First-principles data

1. tetragonal Na3ScF2Cl4 [No. 139]: DFT-r2SCAN average volume per atom 29.8 Å^3/atom
2. zinc-blende WC: DFT (LDA) average volume per atom 12.5 Å^3/atom; vs observed: WC (P-6m2): volume 10.38 Å³/atom (diffraction)
3. orthorhombic AgCuSe [No. 63], under an applied pressure of 5 GPa: DFT-PBEsol (remark: doubtful) average volume per atom 17.1 Å^3/atom; vs observed: AgCuSe (Pmmn) at ambient pressure: volume 17.57 Å³/atom (diffraction)
4. Si3Ge2Sn [Imm2]: DFT-PBEsol average volume per atom 23.0 Å^3/atom
5. orthorhombic Al3PAs2 [No. 44]: PBEsol+D3(BJ) average volume per atom 21.8 Å^3/atom
6. orthorhombic Hf2ZrO6 [No. 71]: DFT-PBEsol average volume per atom 10.7 Å^3/atom
7. cubic Ba2CaOsO6 [No. 225], +2.25% isotropic strain within the (111) plane: DFT-PBEsol average volume per atom 14.9 Å^3/atom; vs observed: unstrained Ba2CaOsO6 (Fm-3m): volume 14.60 Å³/atom (diffraction)
8. monoclinic W2Re2S4TeSe3 [No. 6]: PBE+D3(BJ) average volume per atom 19.0 Å^3/atom
9. rhombohedral InGa3P4 [No. 160], -2.4% [1-100] uniaxial strain: PET-OMat-S (machine-learned potential) average volume per atom 21.9 Å^3/atom
10. Ti3NbSi2Ge2 [Pmmm]: DFT-r2SCAN average volume per atom 15.6 Å^3/atom
11. monoclinic WRuSi4 [No. 12]: DFT (LDA) average volume per atom 12.9 Å^3/atom
12. monoclinic Fe7Ni [No. 12], -1% isotropic strain within the (001) plane: EAM (force field) average volume per atom 11.3 Å^3/atom
13. trigonal CdMg3S3Te [No. 156], +2% isotropic strain within the (0001) plane: PET-MAD-S 1.6+D3(BJ) (machine-learned potential) average volume per atom 25.9 Å^3/atom
14. tetragonal In2PAs [No. 122], +1.5% [001] uniaxial strain: r2SCAN+D4 average volume per atom 26.9 Å^3/atom
15. tetragonal TbGd4Ag2Sb [No. 140]: PBE+U average volume per atom 27.8 Å^3/atom
16. hexagonal Mg3Au [No. 194]: SevenNet-l3i5 (machine-learned potential) average volume per atom 20.5 Å^3/atom; vs observed: volume 19.72 Å³/atom (diffraction)
17. rhombohedral HfTaCN [No. 160]: DFT-PBE average volume per atom 11.6 Å^3/atom
18. orthorhombic BaTiO3: DFT-PBEsol average volume per atom 12.8 Å^3/atom; vs observed: volume 12.87 Å³/atom (diffraction)
19. alpha-Sr3P2O8 [No. 166], +0.8% isotropic strain within the (0001) plane: MACE-MPA-0 (machine-learned potential) average volume per atom 13.4 Å^3/atom; vs observed: unstrained Sr3P2O8 (R-3m): volume 12.69 Å³/atom (diffraction)
20. tetragonal Ga2PSb [No. 115]: optB88-vdW average volume per atom 25.7 Å^3/atom
21. rhombohedral TiWCN [No. 160], under an applied pressure of 6 GPa: DFT-PBE average volume per atom 10.0 Å^3/atom
22. tetragonal In2BAlN4 [No. 82]: DFT-PBEsol average volume per atom 11.1 Å^3/atom
23. trigonal ScGaAlN3 [No. 156]: DFT-PBEsol average volume per atom 12.0 Å^3/atom
24. tetragonal Co4FePt3 [No. 139], +2% isotropic strain within the (001) plane: DFT-PBEsol average volume per atom 12.7 Å^3/atom